r²SCAN+rVV10 predicts that Ti2N2ClBr (Pmm2) has a volume of 17.4 Å³ per atom.
PBE predicts that a neutral missing Te atom in chalcopyrite LiInTe2 (32-atom simulation cell) has a mean outward shift of the defect site's first shell of neighbours of 0.026 Å and a largest shift of a host atom of 0.755 Å.
PBEsol predicts that the (11-20) face of TiMoN2 (No. 187) (5.7 Å thick film) has a density of states within about 0.2 eV of the Fermi level of 0.874 states/eV per atom.
PBE gives the (010) surface of Cd3HgZnTe5 (Cm) (9.1 Å film) an electron affinity of 3.74 eV.
LAK predicts that ZrScBC2 (No. 63) (remark: doubtful: it includes the strain energy of another functional's geometry) has an energy of mixing from Sc2BC2 and Zr2BC2 in the I4/mmm structure of -27.34 meV/atom.
rev-vdW-DF2 predicts that Sb substituting for Se (site 3 of 3) in NbWSe3Te (P3m1) (under -1% of biaxial strain in the (0001) plane, 1 in 12) (remark: doubtful) has a density of states within about 0.4 eV of the Fermi level of 0.572 states/eV per atom.
PBEsol+U predicts that O incorporated on the N sublattice (next to 2 Ti and 4 Zr) in ZrTiN2 (No. 123) (1 in every 16 substituted) has a density of states within about 0.4 eV of the Fermi level of 0.402 states/eV per atom.
WC gives Li6Sb2Se3S3 (No. 1) (remark: doubtful: it includes the strain energy of another functional's geometry) an energy of mixing from Li3SbS3 and Li3SbSe3 in the R-3 structure of 4.175 meV/atom.
When TiO2 (P42/mnm) is measured, the ionisation energy is 8.2 eV ((110) face). PBE predicts that the (100) face of rutile TiO2 (No. 136) (6.9 Å thick film) has an ionization potential of 7.76 eV.
PBE+D3 gives an ultrathin sheet of InSe an ionization potential of 5.94 eV.
SevenNet-0 (machine-learned potential) gives HfZr2CN2 (No. 107) a bulk modulus of 242 GPa.
Experimentally, ZrC (Fm-3m) has a volume of 12.98 Å³/atom (298 K, diffraction). PBE predicts that rock-salt ZrC (Fm-3m) has a volume of 13.1 Å³ per atom.
In the lab, FeAs2 (Pnnm) shows a = 5.268, b = 5.963, c = 2.901 Å (diffraction, on the paper's own axes) and a density of 7.4 g/cm³ (loellingite). PBEsol predicts that löllingite (FeAs2) has a lattice constant a of 5.259 Å, a lattice constant b of 5.924 Å, a lattice constant c of 2.847 Å, a density of 7.701 g/cm³, a mean distance to the nearest neighbour of 2.332 Å and a shortest distance between two atoms of 2.332 Å.
PBEsol gives a neutral missing N atom in AlBN2 (No. 115) (32-atom simulation cell) a net spin moment of the cell of 0.986 μB and a largest spin moment on one atom of 0.054 μB.
PBE gives the (010) face of Ge5STe4 (No. 8) (8.1 Å thick film) (remark: doubtful: it includes the strain energy of another functional's geometry) a surface energy of 0.15 J/m².
PBEsol gives the (11-20) face of TiSiC2 (No. 156) (4.9 Å thick film) a surface energy of 2.23 J/m².
HSE06 gives the (11-20) face of KSn2AsBr2 (No. 187) (6.3 Å thick film) an ionization potential of 4.66 eV.
LDA gives the (100) surface of NiIrSi2 (Pmn21) (6.9 Å film) a work function of 5.13 eV.
PBEsol predicts that a neutral missing Ba atom in Ba2SrHf3O9 (No. 10) (30-atom simulation cell) (remark: doubtful: the moment doesn't fit the electron count, so bands are partly filled on this k-mesh) has a net spin moment of the cell of 0.893 μB and a largest spin moment on one atom of 0.064 μB.
RPBE gives the (100) face of Mn2Sb (No. 129) (9.7 Å thick film) (remark: not the ground state; doubtful: it includes the strain energy of another functional's geometry) a surface energy of 1.26 J/m².
rev-vdW-DF2 predicts that Zn substituting for Au (next to 4 Au, 4 Mo and 4 Pt) in Mo2Pt3Au3 (P4mm) (16.7% Zn) has a density of states within about 0.4 eV of the Fermi level of 1.446 states/eV per atom.
PBEsol predicts that the (100) face of AuPS4 (No. 82) (9.8 Å thick film) (remark: doubtful: it includes the strain energy of another functional's geometry) has a surface energy of -0.13 J/m².
PBEsol predicts that the (110) face of half-Heusler YPtSb (9.2 Å thick film) has a work function of 3.60 eV.
r²SCAN predicts that In incorporated on the Pb sublattice in tetragonal PbTiO3 (16.7% In substitution) has a net spin moment of the cell of 0.998 μB and a largest spin moment on one atom of 0.425 μB.
r²SCAN gives a neutral missing Co atom in CoNiSi4 (No. 166) (24-atom simulation cell) a density of states within about 0.4 eV of the Fermi level of 0.219 states/eV per atom.
r²SCAN predicts that an ultrathin sheet of As2Se3 has an ionization potential of 5.74 eV.
PBE+D3 gives spinel ZnIn2O4 a calculated widest gap near the Fermi level of 1.179 eV and a calculated gap between filled and empty levels of 1.179 eV.
LDA gives a neutral missing O atom (next to 4 Ca and 2 Cd) in CaCdO2 (No. 123) (pure-element reservoirs, 32-atom supercell) (remark: doubtful: it includes the strain energy of another functional's geometry) a formation energy of 4.97 eV.
PBE predicts that the (11-20) face of K2Sn2AsSb (No. 156) (4.3 Å thick film) has a surface energy of 0.29 J/m².
PBE predicts that the (111) face of Tl2SnCl6 (No. 225) (5.9 Å thick film) has a surface energy of 0.02 J/m².
HSE06@PBE predicts that a neutral O interstitial in W3MoS2Se6 (No. 156) (36-atom simulation cell) has a calculated widest gap near the Fermi level of 1.046 eV and a calculated gap between filled and empty levels of 1.046 eV.
r²SCAN gives the (110) face of B2 RhAl (4.2 Å thick film) a density of states within about 0.2 eV of the Fermi level of 0.540 states/eV per atom.